First-principles data

At the SCAN level, WSi3C4 (P3m1) shows a density of states within about 0.4 eV of the Fermi level of 0.179 states/eV per atom.

At the rev-vdW-DF2 level, Cr2SbTe2 (P63/mmc) shows an energy of formation of -0.04 eV/atom.

At the GFN1-xTB (tight binding) level, the indium gallium nitride In<sub>3</sub>GaN<sub>4</sub> (#156) (+2% biaxial strain in the (0001) plane, other dimensions held) shows an energy relative to the unstrained cell of 6.998 meV/atom and a mean in-plane stress, positive in tension of 3.316 GPa.

At the GGA-PBEsol level, the titanium niobium vanadium nitride Ti<sub>2</sub>Nb<sub>3</sub>VN<sub>6</sub> (#8) shows a density of states within about 0.4 eV of the Fermi level of 0.475 states/eV per atom and a largest spin moment on one atom of 0.000 μB.

At the r²SCAN level, HfNb5Ti4Si6 (Amm2) (on the lattice of HfZr5Ti4Si6) shows a density of states within about 0.4 eV of the Fermi level of 0.840 states/eV per atom.

According to CHGNet 0.3.0+D3(BJ) (machine-learned potential), the tungsten molybdenum selenide WMoSe<sub>4</sub> (#12) (-4.5% uniaxial strain along [010]) has an energy relative to the unstrained cell of 14.07 meV/atom and a uniaxial stress, positive in tension of -4.359 GPa.

At the GGA-PBEsol level, intermetallic WTi<sub>3</sub> (#166) shows a volume of 15.9 Å³/atom.

According to r²SCAN, Ta2Nb3MoC6 (P3m1) (-2% biaxial strain in the (11-20) plane) has a density of states within about 0.4 eV of the Fermi level of 0.345 states/eV per atom.

At the GGA-PBEsol level, CoPdSi2 (P4mm) shows a density of 7.370 g/cm³, a mean distance to the nearest neighbour of 2.339 Å, a lattice constant a of 3.164 Å, a lattice constant c of 4.986 Å and a mean distance from the Pd site to its 6 nearest neighbours of 2.466 Å.

According to r²SCAN, HgZn (P4/mmm) has a density of states within about 0.2 eV of the Fermi level of 0.267 states/eV per atom, an elastic constant C11 of 55.56 GPa, an elastic constant C12 of 43.46 GPa, an elastic constant C13 of 45.95 GPa, an elastic constant C33 of 175.8 GPa and an elastic constant C44 of 16.68 GPa.

According to PET-OMAD-S (machine-learned potential), a 2D form of hafnium zirconium sulfide HfZrS<sub>4</sub> (-3% biaxial strain in its plane) has an energy relative to the unstrained cell of 19.62 meV/atom and a mean in-plane stress, positive in tension of -2.899 N/m.

In experiments on GaP0.5As0.5 (alloy, F-43m), the smallest direct gap is 2.04 eV (polycrystal, 1e+17 carriers per cm³, 300 K, electroreflectance). At the r²SCAN level, Ga<sub>2</sub>PAs (#115) shows a theoretical smallest direct gap of 1.591 eV.

According to GGA-PBEsol, Sn<sub>2</sub>Ge<sub>5</sub>Si (#6) (+4.5% uniaxial strain along [100]) has a theoretical band gap of 0.00 eV.

At the PET-MAD-S 1.6 (machine-learned potential) level, Ga7AlSb8 (Pmm2) shows a shear modulus (Hill average) of 28.05 GPa and a Young's modulus (Hill average) of 70.67 GPa.

At the GFN1-xTB (tight binding) level, SnSi3 (P-4m2) (remark: without LO-TO splitting) shows a top optical phonon of 454 cm-1.

At the PET-OMAD-S (machine-learned potential) level, Cs<sub>3</sub>Rb<sub>2</sub>Br<sub>2</sub>I<sub>3</sub> (#139) shows an elastic constant C44 of 2.26 GPa.

At the LDA (VWN) level, VWS4 (P-6m2) shows a density of states within about 0.2 eV of the Fermi level of 0.507 states/eV per atom and a largest spin moment on one atom of 0.001 μB.

At the LDA level, Pt3PdGe2Si2 (Pm) (+1.5% biaxial strain in the (010) plane) shows a density of states within about 0.2 eV of the Fermi level of 0.262 states/eV per atom, an energy relative to the unstrained cell of 4.594 meV/atom and a mean in-plane stress, positive in tension of 3.238 GPa.

According to GGA-PBE, the lead germanide PbGe<sub>7</sub> (#156) (+3.6% uniaxial strain along [1-100], other dimensions held) has a density of states within about 0.2 eV of the Fermi level of 0.148 states/eV per atom and a uniaxial stress, positive in tension of 3.155 GPa.

When BN (hexagonal, P63/mmc) is measured, the band gap is 6.5 eV (approximate). According to LDA, BN (Fmm2) has a theoretical band gap of 3.22 eV.

At the GGA-PBE level, Pb2Sn2S3Te (Pmmm) shows an energy of formation of -0.39 eV/atom.

At the GGA-PBE level, LiNa2SbI6 (P4/m) shows a theoretical smallest direct gap of 0.230 eV.

At the GGA-PBEsol level, theta-Al<sub>2</sub>O<sub>3</sub> (-0.5% uniaxial strain along [010]) shows an energy relative to the unstrained cell of 0.249 meV/atom and a uniaxial stress, positive in tension of -1.700 GPa.

At the revPBE level, a sheet of ZrTe2 (+1.5% biaxial strain in its plane) (remark: doubtful) shows an energy relative to the unstrained cell of 1.940 meV/atom.

At the SCAN level, the tungsten molybdenum telluride WMoTe<sub>4</sub> (#187) shows a mean electron mass of 0.51 m_e.

According to GGA-PBE, the tungsten titanium silicide WTiSi<sub>4</sub> (#12) (remark: doubtful: it includes the strain energy of another functional's geometry) has an energy of formation of -0.37 eV/atom.

According to rigid-ion Morse (force field), the strontium zirconium titanium oxide Sr<sub>3</sub>ZrTi<sub>2</sub>O<sub>9</sub> (#164) (+3% uniaxial strain along [0001]) has an energy relative to the unstrained cell of 8.899 meV/atom and a uniaxial stress, positive in tension of 7.402 GPa.

At the GGA-PBE level, LaSi2TaO8 (I-4m2) shows an energy of formation of -2.85 eV/atom.

In the lab, BiTaO4 (Pnna) shows a volume of 13.72 Å³/atom (diffraction). According to vdW-DF-cx, the bismuth tantalum oxide BiTaO<sub>4</sub> (#65) has a volume of 14.4 Å³/atom.

As measured, PtPb (P63/mmc) has a = 4.258, c = 5.467 Å (anti-NiAs type, 298 K). According to GGA-PBEsol, intermetallic PtPb (#194) has a lattice constant a of 4.293 Å, a lattice constant c of 5.465 Å, a density of 15.32 g/cm³, a mean distance to the nearest neighbour of 2.781 Å, a shortest distance from Pt to its first shell of neighbours of 2.733 Å and a longest distance from Pt to its first shell of neighbours of 2.830 Å.

According to GGA-PBEsol, GeSnO2 (P21/m) has a density of 5.932 g/cm³, a mean distance to the nearest neighbour of 2.035 Å, a lattice constant a of 5.690 Å, a lattice constant b of 3.947 Å, a lattice constant c of 5.822 Å and a β of the conventional cell of 107.0 °.

According to CHGNet 0.3.0 (machine-learned potential), TiVCN (#123) (+3% uniaxial strain along [001]) has an energy relative to the unstrained cell of 4.735 meV/atom and a uniaxial stress, positive in tension of 4.710 GPa.